Computed values

crystal; space group; system; theory; remark; result; expt.
monoclinic Ge2N2O; Cm, No. 8; Zn-for-Ge substitution (ZnGe), 1 in every 12 substituted; LDA; -; "total spin moment m_s of the cell 2 μB; highest spin moment of any atom 0.741 μB"; -
Mo2VO6; P42/mnm; (001) surface, 8.3 Å film; AM05; doubtful: it includes the strain energy of another functional's geometry; γ_surf 1.4 J m⁻²; -
In4GaAs5; I-4m2; -; GGA-PBEsol; without LO-TO splitting; highest Γ-point phonon frequency 241 cm^-1; In0.8Ga0.2As (alloy, F-43m): highest zone-centre phonon 250 cm⁻¹ (far-infrared reflectivity)
tetragonal Y5PtAu4; P4/mmm, No. 123; (1 1 0) surface, t_film = 7.5 Å; vdW-DF3-opt2; -; electron work function 3.6 eV; -
Pd5Ag; Cmmm; (010) surface, 17.6 Å film; r2SCAN+D3(BJ)-ATM+SOC; -; electron work function 5.1 eV; -
tetragonal Zr2PtNi3Si4; P-4m2, No. 115; -; r²SCAN; -; electronic density of states near the Fermi level (within about 0.4 eV) 0.434 states/eV per atom; -
trigonal TaTi3Pt2Al6; P3m1, No. 156; -; GGA-PBEsol; -; calculated band gap E_g 0.0 eV; -
CaAuAl4Ge2; R-3m; neutral Ge vacancy, 32-atom cell; r²SCAN; -; electronic density of states near the Fermi level (within about 0.4 eV) 0.184 states/eV per atom; -
Ca3Mg2Al; P4/mmm; (110) surface, 10.8 Å film; r2SCAN+rVV10; -; electron work function 3.2 eV; -
monoclinic MgCd4S3Se2; Cm, No. 8; Mn-for-Cd substitution (MnCd) (next to 4 Se), 1 in every 12 substituted; B3PW91; -; "calculated largest gap near E_F 1.958 eV; calculated occupied-unoccupied gap 1.958 eV; total spin moment m_s of the cell 5 μB; highest spin moment of any atom 4.432 μB"; -
tetragonal Zr2AuGe2; P4/mbm, No. 127; -; OFR2; -; electronic density of states near the Fermi level (within about 0.4 eV) 0.418 states/eV per atom; -
LiAg3Cl4; I-42m; -; HISS+SOC; -; calculated band gap E_g 4.0 eV; -
HfCo2; Fd-3m; -; SCAN; -; electronic density of states near the Fermi level (within about 0.4 eV) 1.263 states/eV per atom; -
Nb2Mo3S7Se3; -; neutral S vacancy (VS) (site 6 of 7) in a sheet, 30-atom supercell; LDA; doubtful; electron work function 6.0 eV; -
trigonal RaGaAs; P3m1, No. 156; (11-20) surface, t_film = 13.1 Å; HSE; -; "average nearest-neighbor distance 2.865 Å; z_max − z_min of the slab's atomic positions 11.27 Å; shortest interatomic contact 2.531 Å"; -
Ta2RuCo5; Cmmm; Zr substituting for Ta, 1 in 8; OFR2; -; electronic density of states near the Fermi level (within about 0.4 eV) 1.079 states/eV per atom; -
rutile vanadium(IV) oxide; -; (1 0 0) surface, t_film = 9.1 Å; GGA-PBEsol; -; net magnetic moment μ 0.3 μB/atom; -
tetragonal Ag3Cu; P4/nmm, No. 129; (1 0 1) surface, t_film = 8.4 Å; r²SCAN; -; "average nearest-neighbor distance 2.683 Å; z_max − z_min of the slab's atomic positions 7.651 Å; shortest interatomic contact 2.404 Å"; -
tetragonal LaPd4Al2; I4/mmm, No. 139; -; vdW-DF2; -; V/N 19 Å3/atom; -
Rb5H3Cl2; C2/m; (010) surface, 4.3 Å film; GGA-PBEsol; doubtful: the cells may differ in a second way, such as a distortion that only some of them made, so their differences needn't come from the stated change; valence band maximum below the vacuum level 3.7 eV; -
monoclinic FrRbCu2Te2; Cm, No. 8; -; DD-r2SCANH; -; "calculated largest gap near E_F 1.780 eV; calculated occupied-unoccupied gap 1.780 eV"; -
cubic PdSe2 (palladium diselenide); Pa-3, No. 205; Ti-for-Pd substitution (TiPd), 1 in every 8 substituted; HSE; -; substitution energy E_sub -1.6 eV; -
rhombohedral Eu2PBr; R-3m, No. 166; (10-10) surface, t_film = 3.6 Å; HSE; doubtful: it includes the strain energy of another functional's geometry; γ_surf 0.8 J m⁻²; -
cubic CaLaZnIn; F-43m, No. 216; (1 1 0) surface, t_film = 8.0 Å; LDA; doubtful; electronic density of states near the Fermi level (within about 0.2 eV) 0.667 states/eV per atom; -